DFT results

| Formula | Symmetry | Case | expt. | Functional | Remark | Result |
|---|---|---|---|---|---|---|
| MoNiEu₂O₆ | Fm3̄m, no. 225 | - | - | PBE+U | - | magnetization M 1.60 Bohr magnetons per atom |
| lanthanum scandate | P3m1, no. 156 | - | - | PW91 | - | electron effective mass m* 1.06 m₀ |
| Nb₂TaP₃ | Cm, no. 8 | Cm atomic arrangement with 25% mixed pairs | - | PET-OMat-S (machine-learned potential) | - | cell volume per atom 16.1 Å³/atom |
| wurtzite aluminum nitride | P6₃mc, no. 186 | under uniaxial strain of +2% in the [112̄0] direction | unstrained AlN (2H, P63mc): band gap 6.2 eV (direct) | GW (G₀W₀@PBE) | - | computed band gap 5.64 eV |
| 4H-Ge | P63/mmc | - | Ge (Fd-3m): shear modulus 52 GPa (300 K, sqrt(C44(C11-C12)/2) from single-crystal constants), Young's modulus 132 GPa | DFT (PBEsol) | - | arithmetic mean of the Voigt and Reuss shear moduli 45.33 GPa; polycrystalline Young's modulus (Hill) 110.3 GPa; elastic stiffness c11 129.3 GPa; elastic stiffness c12 35.41 GPa; elastic stiffness c13 28.37 GPa; elastic stiffness c33 142.2 GPa |
| Zn₃Cd₃STe₅ | Cm, no. 8 | ε_biax = -1% in the (001) plane | - | DFT (PBEsol) | - | electron effective mass m* 0.08 m₀ |
| YVAl6 | Cmmm | Amm2 order with 80% unlike pairs | - | r2SCAN meta-GGA | doubtful: it includes the strain energy of another functional's geometry | formation energy from the elements -0.26 eV atom⁻¹ |
| nickel monosilicide | F4̄3m, no. 216 | under an applied pressure of 12 GPa | NiSi (Pnma) at ambient pressure: volume 12.10 Å³/atom (diffraction) | DFT (PBEsol) | - | cell volume per atom 15.0 Å³/atom |
| wurtzite indium nitride | - | - | InN (F-43m): highest zone-centre phonon 457 cm⁻¹ (film, Raman scattering) | DFT (PBEsol) | without LO-TO splitting | highest phonon wavenumber at q = 0 (without LO–TO splitting) 560 cm-1 |
| Cd2ZnS2Se | P3m1 | - | - | PBE+D3(BJ) | - | arithmetic mean of the Voigt and Reuss shear moduli 17.04 GPa; polycrystalline Young's modulus (Hill) 46.49 GPa; elastic stiffness c11 82.86 GPa; elastic stiffness c12 42.51 GPa; elastic stiffness c13 41.03 GPa |
| BiHfSrKO₆ | F4̄3m, no. 216 | - | - | BLYP | doubtful | electron effective mass m* 0.36 m₀ |
| cobalt | Fm3̄m, no. 225 | - | Co (cubic close-packed (fcc), nanocrystalline, Fm-3m): ordered moment 1.8 μB (film, 21.6 nm, for Co, 300 K, SQUID magnetometry) | DFT (PBEsol) | - | highest spin moment of any atom 1.690 Bohr magnetons |